Calculated properties

| Formula | Symmetry | experiment | Method | Remark | Volume per atom [A^3/atom] |
|---|---|---|---|---|---|
| cubic Laves phase Co2Zr | - | volume = 13.89 Å³/atom (diffraction) | vdW-DF-cx | - | 13.2 |
| K4Nb6O17 | Pna21 | volume = 15.55 Å³/atom (diffraction) | optB88-vdW | - | 15.6 |
| trigonal Te | P3121 | volume = 34.00 Å³/atom (diffraction) | SCAN | - | 33.7 |
| defect chalcopyrite HgGa2Se4 | I-4 | - | DFT (r2SCAN) | - | 26.1 |
| monoclinic Mo2S3 (molybdenum sulfide) | No. 11 | volume = 16.48 Å³/atom (diffraction) | revPBE | - | 17.1 |
| portlandite (CaH2O2) | - | volume = 10.97 Å³/atom (298 K, diffraction) | DFT (r2SCAN) | - | 10.8 |
| monoclinic B4CaO7 | No. 14 | - | vdW-DF2 | - | 10.4 |
| hexagonal Br3La | - | volume = 30.98 Å³/atom (diffraction) | RPBE | it relaxed far from the starting structure | 63.5 |
| defect chalcopyrite Ga2HgS4 | No. 82 | volume = 22.21 Å³/atom (diffraction) | LAK | - | 23.8 |
| B1 HK | - | volume = 23.15 Å³/atom (diffraction) | optB88-vdW | - | 22.0 |
| tetragonal BrLaO | No. 129 | volume = 21.07 Å³/atom (diffraction) | rev-vdW-DF2 | - | 21.2 |
| inverse Heusler CoFe2Si | - | - | vdW-DF2 | - | 11.7 |
| monoclinic Ga2S3 | Cc | volume = 21.34 Å³/atom (294 K, diffraction) | revTPSS | - | 22.1 |
| ilmenite-type MgO3Si | - | volume = 8.75 Å³/atom (diffraction) | BLYP | - | 9.2 |
| FeSi-type CoSi | - | - | r2SCAN+D4 | - | 10.4 |
| chalcopyrite AgInS2 | I-42d | volume = 24.16 Å³/atom (diffraction) | r2SCAN+D3 | - | 24.2 |
| monoclinic NiWO4 (nickel tungsten oxide) | No. 13 | volume = 10.65 Å³/atom (diffraction) | DFT (r2SCAN) | - | 10.6 |
| rhombohedral AgBiP2Se6 | No. 148 | volume = 25.30 Å³/atom (293 K, diffraction) | BLYP | it relaxed far from the starting structure | 53.7 |
| Ruddlesden-Popper Ba2S4Zr | - | - | MS2 | - | 27.9 |
| Tl3AsS4 | Pnma | volume = 27.39 Å³/atom (diffraction) | BLYP | it relaxed far from the starting structure | 36.0 |
| CdCl2-type Cl2Ni | - | volume = 20.31 Å³/atom (diffraction) | DFT-PBE | - | 23.6 |
| C15 TaV2 | - | volume = 15.29 Å³/atom (diffraction) | revTPSS | - | 14.7 |
| rhombohedral Rh2O3 (rhodium oxide) | No. 167 | - | r2SCAN+D4 | - | 10.5 |
| B2 TiNi | Pm-3m | TiNi (P21/m): volume = 13.70 Å³/atom (diffraction) | DFT-PBE | - | 13.7 |